Simulation summary

orthorhombic Al2GaP2As (space group Imm2, #44)
functional: PBE0@PBE
calculated band gap: 2.8 eV

monoclinic AuSbO4 (space group C2/c, #15)
functional: MACE-MPA-0+D3(BJ) (machine-learned potential)
shear modulus (Hill average): 19.02 GPa
Young's modulus (Hill average): 48.54 GPa
highest zone-centre vibration of the computed cell: 620.5 cm⁻¹
Poisson's ratio (Hill average): 0.276
longitudinal speed of sound in a polycrystal: 3.134 km/s
transverse speed of sound in a polycrystal: 1.743 km/s

Hf5Al2C3 (space group R-3m), S substituting for C (site 2 of 2), 1 in 9
functional: PBE
lattice constant a: 3.312 Å
lattice constant c: 50.98 Å
mean distance from the doped site to its 6 nearest neighbours: 2.434 Å
change in volume per atom: 1.459 %

RuIr (space group P-3m1), (10-10) surface, 9.4 Å film
functional: LDA (VWN)
remark: doubtful: it includes the strain energy of another functional's geometry
surface energy: 3.4 J/m²

rock-salt NaCl, (110)-oriented surface, 6.0 Å thick layer
functional: HSE06@PBE
ionization potential: 7.1 eV
lab value: NaCl (Fm-3m): ionisation energy = 8.54 eV (photoelectric threshold)

Ga4SbAs3 (space group P-43m)
functional: PBEsol
density: 5.325 g/cm³
mean distance to the nearest neighbour: 2.499 Å
lattice constant a: 5.799 Å
mean distance from Sb to its 4 nearest neighbours: 2.591 Å
mean distance from As to its 4 nearest neighbours: 2.486 Å

trigonal MgCdZnTe3 (space group P3m1, #156), neutral cadmium-site vacancy (V_Cd), 24-atom supercell, referenced to the pure elements
functional: PBE
defect formation energy: 2.6 eV

SbVTe4, two-dimensional structure
functional: PBEsol
net moment: 0.2 μB per atom

orthorhombic ordered Hf0.5Ti0.5Si2 (space group F222, #22), (110)-oriented surface, 4.3 Å thick layer
functional: PW91
density of states within about 0.2 eV of the Fermi level: 0.493 states/eV per atom

trigonal Cd4Mg3HgS4Se4 (space group P3m1, #156)
functional: PBE
calculated band gap: 1.2 eV

In2GaSb3 (space group Pm)
functional: MACE-MPA-0 (machine-learned potential)
elastic Debye temperature: 195.9 K

triclinic HfZrTi2O8 (space group P-1, #2)
functional: PBE0
calculated band gap: 4.5 eV

orthorhombic Nb2O5 (space group Pmmn, #59)
functional: PBEsol
energy of formation: -2.7 eV per atom
lab value: Nb2O5 (phase not stated): formation enthalpy = -1905 kJ/mol (298 K)

TiCo3, (111) film, about 8 Å thick, with Pt for the outermost Co
functional: r²SCAN
work function: 5.3 eV

rock-salt CaSe (space group Fm-3m), neutral Li interstitial, 32-atom cell
functional: LAK
remark: doubtful
net spin moment of the cell: 0.328 μB
largest spin moment on one atom: 0.012 μB

rhombohedral Cs2O (space group R-3m, #166), (11-20)-oriented surface, 6.4 Å thick layer
functional: PBE+D3(BJ)
ionization potential: 2.3 eV

tetragonal In2AlAs3 (space group I-4m2, #119), (100)-oriented surface, 4.3 Å thick layer
functional: LDA
ionization potential: 5.4 eV

monoclinic ordered Sn0.5Ge0.5Se2 (space group P2/m, #10), two-dimensional structure, 1-layer slab
functional: PBE+D3(BJ)
ionization potential: 5.7 eV

beta-Si3N4 (space group P63/m), neutral O interstitial, 28-atom cell
functional: PBE0@PBE
calculated widest gap near the Fermi level: 6.151 eV
calculated gap between filled and empty levels: 6.151 eV
lab value: undoped Si3N4 (γ, spinel, Fd-3m): band gap = 5.05 eV

trigonal ordered CdSe0.25Te0.75 (space group P3m1, #156), phosphorus substituting for tellurium (P_Te) (site 1 of 3), 1 out of 12
functional: PET-OMat-S+D3(BJ) (machine-learned potential)
substitution energy: 1.1 eV

rhombohedral ordered PbTe0.5S0.5 (space group R-3m, #166)
functional: HSE06
calculated smallest direct gap: 1.081 eV

tetragonal Al3PAs2 (space group I-4m2, #119), neutral phosphorus on the aluminum site (P_Al) (next to 4 As), 30-atom supercell, referenced to the pure elements
functional: MACE-MPA-0 (machine-learned potential)
defect formation energy: 2.1 eV

monoclinic CuAl3 (space group C2/m, #12)
functional: LDA
density of states within about 0.2 eV of the Fermi level: 0.346 states/eV per atom

alpha-ThSi2-type LaSi2 (space group I41/amd)
functional: LDA
density of states within about 0.2 eV of the Fermi level: 0.515 states/eV per atom

cubic Ba2ZrTiO6 (space group Fm-3m, #225)
functional: PBEsol
calculated band gap: 2.2 eV
lab value: Ba2ZrTiO6 (alloy, Pm-3m): band gap = 3.3 eV (diffuse reflectance)

wolframite-type ScTaO4, (001)-oriented surface, 5.2 Å thick layer
functional: PBEsol
remark: doubtful: it includes the strain energy of another functional's geometry
surface energy: 1.3 J/m²

tetragonal ordered In0.5Al0.5N (space group I-42d, #122), lead substituting for indium (Pb_In), ε_biaxial = +1.2%, strain plane (001) in the ordered-cell basis, doping level 1/8
functional: LDA
remark: doubtful: it includes the strain energy of another functional's geometry
substitution energy: 2.1 eV

stishovite (SiO2) (space group P42/mnm), (001) surface, 4.0 Å film
functional: PBE
ionization potential: 6.9 eV
lab value: SiO2 (amorphous): ionisation energy = 9.4 eV

hexagonal RhCo (space group P63/mmc, #194)
functional: PBEsol
remark: without LO-TO splitting
top optical phonon: 275 cm⁻¹

FeB-type YNi (space group Pnma)
functional: PBE
volume: 20 Å³ per atom
lab value: volume = 20.34 Å³/atom (diffraction)

molybdomenite (PbSeO3), two-dimensional structure, 1-layer slab
functional: vdW-DF2
ionization potential: 6.1 eV

3R-NbS2
functional: PBE+D3(BJ)
volume: 18 Å³ per atom